WVNbS₈ (Cm, monoclinic)
functional: rev-vdW-DF2
cell volume per atom: 27.0 A^3/atom

Sn₂Ta₂S₆TeSe (P3m1, trigonal)
functional: rVV10
cell volume per atom: 23.4 A^3/atom

In6AlP7 (I-4m2)
functional: PET-OMAD-S (machine-learned potential)
cell volume per atom: 24.6 A^3/atom

PtHfSi (Pnma, orthorhombic), (001) in-plane biaxial strain of +3.6%
functional: PET-MAD-S 1.6 (machine-learned potential)
cell volume per atom: 16.7 A^3/atom
experimental value: unstrained PtHfSi (Pnma): volume = 15.91 Å³/atom (diffraction)

MoW₂TaSe₈ (Pmm2, orthorhombic)
functional: GFN1-xTB (tight binding)
cell volume per atom: 18.8 A^3/atom

TiAlLuO₅ (Amm2, orthorhombic), at a pressure of 6 GPa
functional: DFT (r2SCAN)
cell volume per atom: 11.8 A^3/atom

Ga₂InAu₃C₃ (P-62m, hexagonal)
functional: DFT-PBEsol
cell volume per atom: 15.8 A^3/atom

ordered MoS₀.₅Se₁.₅ (Pmn2₁, orthorhombic)
functional: GFN1-xTB (tight binding)
remark: doubtful: it relaxed to a cell whose proportions differ from the given one's by over 8%
cell volume per atom: 19.6 A^3/atom

Cd3ZnSe4 (P21), +1% uniaxial strain along [001]
functional: DFT-PBEsol
cell volume per atom: 26.7 A^3/atom

AlN (P63/mmc)
functional: DFT (LDA)
cell volume per atom: 8.3 A^3/atom
experimental value: AlN (P63mc): volume = 10.43 Å³/atom (diffraction)

Hf₃CN₂ (P-3m1, trigonal), (0001) in-plane biaxial strain of +1.6%
functional: PET-MAD-S 1.6 (machine-learned potential)
cell volume per atom: 12.2 A^3/atom

NbP (Fm-3m)
functional: WC
cell volume per atom: 15.9 A^3/atom